Crystal, Space group, System, experiment, Theory, Remark, Theoretical smallest direct gap [eV]
monoclinic In5AlP6, "Cm, monoclinic", -, -, HSE06@PBE, -, 1.718
orthorhombic HfSnO4, "Cmmm, orthorhombic", +3% equibiaxial strain in (001), -, HSE06@PBE, -, 3.893
monoclinic Al5InGa2Sb2As6, "Pm, monoclinic", -2% uniaxial strain parallel to [010], -, HSEsol, -, 1.298
MgZn2O3, I-4m2, +1% biaxial strain in the (100) plane, "MgZn2O3 (alloy, P63mc): band gap = 3.99 eV (film, optical transmission)", PBE, -, 1.436
gamma-Ca2SiO4, Pnma, -3% biaxial strain in the (001) plane, -, r2SCAN, -, 5.001
GeHf2O6, C222, at 2 GPa, -, PBEsol, -, 4.619
GeSiO4, P2, -1% uniaxial strain along [001], -, HSE06@PBE, -, 6.421
trigonal lutetium scandium oxide, "P3m1, trigonal", -, -, GW (G0W0 from PBE), doubtful, 4.516